According to PET-OMat-S (machine-learned potential), tetragonal Fe3PtNi2 (P4/mmm) has a bulk modulus of 172 GPa. In the lab, CdS (F-43m) shows a volume of 24.81 Å³/atom (diffraction). According to PET-MAD-S 1.6 (machine-learned potential), zinc-blende CdS (F-43m) has a volume of 25.4 Å³/atom. At the GFN1-xTB (tight binding) level, orthorhombic Ga6NP5 (C222) (+2.4% biaxial strain in the (001) plane, other dimensions held) shows an energy relative to the unstrained cell of 11.30 meV/atom and a mean in-plane stress, positive in tension of 3.434 GPa. At the MEAM (force field) level, tetragonal Fe2CoNi (P4/mmm) (-1% biaxial strain in the (100) plane) shows a volume of 11.5 Å³/atom. At the DFT (PBE) level, monoclinic AuAg3Sn4 (C2/m) shows a formation energy of -0.01 eV/atom. According to r2SCAN meta-GGA, monoclinic BiSbTe3 (Cm) (remark: doubtful) has a density of states within about 0.2 eV of the Fermi level of 0.023 states/eV per atom. Experiment gives unstrained Ca2PI (R-3m) a volume of 29.75 Å³/atom (diffraction). According to PBE+D3(BJ), Ca2PI (R-3m) (+1.2% uniaxial strain along [11-20]) has a volume of 28.7 Å³/atom. At the DFT (PBE) level, Cd3Ga2SnO8 (Cm) (-2% biaxial strain in the (100) plane) shows a longest distance from Cd to its first shell of neighbours of 2.863 Å and a strain normal to the (100) plane of 1.850 %. According to DFT (PBE), hexagonal SnSi2 (P6/mmm) has a formation energy of 0.44 eV/atom. At the WC level, Sn2HfRuO6 (P4/mmm) (on the lattice of Sn2HfZrO6) shows a density of states within about 0.2 eV of the Fermi level of 0.383 states/eV per atom, a spin polarisation near the Fermi level of -26.03 % and a largest spin moment on one atom of 1.110 μB. At the DFT (PBE) level, tetragonal ordered Hf0.25Zr0.25Ti0.5O2 (I-4m2) shows a volume of 12.5 Å³/atom. At the PET-OMAD-S (machine-learned potential) level, Y2InAlN4 (P2/m) shows a formation energy of -1.11 eV/atom. According to DFT (PBEsol), tetragonal GeYSbS4 (I-4m2) (at 1 GPa) has a lattice constant a of 5.395 Å, a lattice constant c of 10.65 Å, a density of 4.410 g/cm³, a mean distance to the nearest neighbour of 2.667 Å, a shortest distance from Ge to its first shell of neighbours of 2.625 Å and a longest distance from Ge to its first shell of neighbours of 2.698 Å. At the DFT (PBE) level, monoclinic IrCo2 (C2/c) shows a spin polarisation near the Fermi level of -1.33 % and a largest spin moment on one atom of 1.555 μB. According to DFT (PBEsol), tetragonal erbium orthovanadate (I-4m2) has a formation energy of -2.67 eV/atom. According to PW91, delta-Al3Ni2 (P-3m1) (+0.8% uniaxial strain along [0001]) has a density of states within about 0.2 eV of the Fermi level of 0.266 states/eV per atom. At the vdW-DF-C09 level, tetragonal Fe4Co (I4/mmm) shows a density of states within about 0.2 eV of the Fermi level of 0.722 states/eV per atom, a spin polarisation near the Fermi level of 24.85 % and a largest spin moment on one atom of 2.545 μB. According to PW91, In3GaP4 (Pmmm) has a density of states within about 0.2 eV of the Fermi level of 0.358 states/eV per atom. At the DFT (PBEsol) level, tetragonal LiLaTa2O7 (I-4m2) shows a hole mass (harmonic mean over directions) of 1.477 m_e. According to SCAN, cubic perovskite potassium lead tribromide has a volume of 40.9 Å³/atom. According to SCAN, rhombohedral NiCu4 (R-3m) (remark: doubtful: it includes the strain energy of another functional's geometry) has a formation energy of 0.02 eV/atom. At the BLYP level, trigonal TiCrS2 (P-3m1) shows a density of states within about 0.2 eV of the Fermi level of 0.604 states/eV per atom, a mean Fermi velocity of 2.788 10⁵ m/s, a spin polarisation near the Fermi level of -5.62 % and a largest spin moment on one atom of 3.477 μB. According to DFT (PBE), rhombohedral AsAlO3 (R3m) (at 1.5 GPa) has an electron effective mass of 0.73 m_e. In experiments on SrMg2 (P63/mmc), the formation enthalpy is -21.4 kJ/mol. At the DFT (PBEsol) level, C14 SrMg2 shows a formation energy of -0.11 eV/atom. At the DFT (PBE) level, orthorhombic VNBr (Cmmm) (at 6 GPa) shows a lattice constant a of 6.306 Å, a lattice constant b of 9.116 Å, a lattice constant c of 3.024 Å, a density of 5.535 g/cm³ and a mean distance to the nearest neighbour of 2.098 Å. According to rev-vdW-DF2, trigonal InB3N2P2 (P3m1) has a volume of 13.9 Å³/atom. At the DFT-LDA level, orthorhombic HfCoRuSi2 (Cmme) shows a calculated band gap of 0.00 eV. According to DFT (PBEsol), rhombohedral HfTaSi2 (R-3m) (+2% uniaxial strain along [11-20]) has a density of states within about 0.2 eV of the Fermi level of 0.542 states/eV per atom, a mean Fermi velocity of 4.716 10⁵ m/s, an energy relative to the unstrained cell of 1.904 meV/atom and a uniaxial stress, positive in tension of 1.857 GPa. When SnSe (Pnma) is measured, the band gap is 0.9 eV (approximate). At the PBE0 level, β-SnSe (Cmcm) (remark: doubtful: the k-points may have missed a band edge, or a crossing of bands) shows a calculated band gap of 1.23 eV. According to rSCAN, B1 zirconium mononitride (+2% uniaxial strain along [111]) has a density of states within about 0.2 eV of the Fermi level of 0.316 states/eV per atom and a mean Fermi velocity of 10.45 10⁵ m/s. According to DFT (PBEsol), orthorhombic CoNi2Si6 (Immm) (+0.75% biaxial strain in the (001) plane) has a volume of 12.8 Å³/atom. Experiment gives unstrained KCu4Se3 (P4/mmm) a band gap of 0 eV (metallic, no gap). At the optB86b-vdW level, tetragonal KCu4Se3 (P4/mmm) (+2.4% uniaxial strain along [100]) shows a calculated band gap of 0.00 eV.